DFT results

We ran DSH on GaAl3P2As2 (P3m1) and found that its calculated largest energy gap near the Fermi level is 2.305 eV and its calculated energy gap between occupied and unoccupied states is 2.305 eV. We ran r²SCAN+D3(BJ) on Al at the Ga position (site 3 of 4) in Ga4SeS3 (P-6m2) (1 in 32) and found that its calculated largest energy gap near the Fermi level is 1.762 eV and its calculated energy gap between occupied and unoccupied states is 1.762 eV. We ran r²SCANh on Ti at the Ag position in α-AgGaO2 (1 in 7) (remark: doubtful: the moment doesn't fit the electron count, so bands are partly filled on this k-mesh) and found that its calculated largest energy gap near the Fermi level is 1.019 eV, its calculated energy gap between occupied and unoccupied states is 0.000 eV, its total spin moment per cell is 2.75 Bohr magnetons and its largest atomic spin magnetic moment is 1.576 Bohr magnetons. When undoped AgGaO2 (α, delafossite, R-3m) is measured, the band gap is 2.38 eV. When Al at the B position in Ca3BSbO3 (P63/mmc) (1 in 6) is calculated with M06-SX, the calculated largest energy gap near the Fermi level is 2.760 eV and the calculated energy gap between occupied and unoccupied states is 2.760 eV. We ran DFT-PBEsol on As substituting for Bi (site 1 of 4) in Bi3O5 (P-1) (1 in 12) and found that its calculated largest energy gap near the Fermi level is 1.110 eV and its calculated energy gap between occupied and unoccupied states is 1.110 eV. We ran GW (G0W0 from PBEsol) on La2MoO6 (I41/acd) and found that its calculated largest energy gap near the Fermi level is 4.633 eV and its calculated energy gap between occupied and unoccupied states is 4.633 eV. When it is measured, the optical gap is 3.65 eV (at an unstated temperature, by reflection spectroscopy, on a powder). We ran DFT-HSE06 on Fr4TlF5 (I4) and found that its calculated largest energy gap near the Fermi level is 5.705 eV and its calculated energy gap between occupied and unoccupied states is 5.705 eV. When InGa3Al3Sb7 (Imm2) is calculated with HLE17, the calculated largest energy gap near the Fermi level is 0.400 eV and the calculated energy gap between occupied and unoccupied states is 0.400 eV.